Computed values

PdSe2 (space group Pa-3), (001) surface, 6.2 Å film | GGA-PBEsol | work function: 5.15 eV [observed: PdSe2 (puckered pentagonal layered, Pbca): work function 4.88 eV (film, 20 layers, Kelvin probe force microscopy)]
K2Na3Cl5 (space group I4/mmm), (100) surface, 8.4 Å film | r²SCAN0+D4 | calculated smallest direct gap: 6.758 eV
tetragonal GeSiW (space group I4mm, no. 107), (1 1 0) surface, 4.6 Å thick | GGA-PBE | mean distance to the nearest neighbour: 2.539 Å | distance between the film's outermost nuclei: 3.044 Å | shortest distance between two atoms: 2.485 Å
orthorhombic N2OZr2 (space group Pnma, no. 62), (0 0 1) surface, 16.8 Å thick | WC | ionization potential: 4.77 eV
Na4ZnCdS4 (space group I222), (001) surface, 10.9 Å film | HSE06@PBE | electron affinity: 2.43 eV
cubic titanium(II) hydride, (1 1 0) surface, 13.9 Å thick | r²SCAN | distance between the film's outermost nuclei: 12.54 Å | shortest distance between two atoms: 1.782 Å
Sc2AlIn3N6 (space group C2/m), (010) surface, 4.8 Å film | DFT-LDA | calculated band gap: 0.00 eV
indium monoantimonide (InSb), slab cut parallel to the (110) plane, approximately 9 Å thick, with N on the outermost Sb sites | GGA-PBEsol | work function: 4.68 eV